formula, symmetry, method, mean atomic volume [Å³/atom], expt.
BaLa47Ni15C, Cm, r²SCAN, 30.6, -
Cs₅AsS₄F₂, "Cm, no. 8", HSEsol, 35.1, -
ZnInSnN₃, "C222, no. 21", r2SCAN+rVV10, 14.1, -
Pd₈Al₁₁, "P3m1, no. 156", r²SCAN, 16.6, -
Na₂Mg₇, "P3̄m1, no. 164", r2SCAN+rVV10, 24.5, -
BaPdSe, "P2₁3, no. 198", r2SCANh, 27.0, -
PtTe₈, "C2/m, no. 12", r2SCAN+rVV10, 31.1, -
TaNbC, "P2₁/m, no. 11", r²SCAN, 14.0, -
guanajuatite (dibismuth triselenide), -, r2SCAN+rVV10, 28.4, volume = 28.11 Å³/atom (diffraction)
ScCoGa, "Pnma, no. 62", r²SCAN, 15.4, -
CeThO4, P-3m1, r2SCAN+rVV10, 13.9, -
Zn2CoTa2O8, C2/c, r2SCAN+U, 11.2, -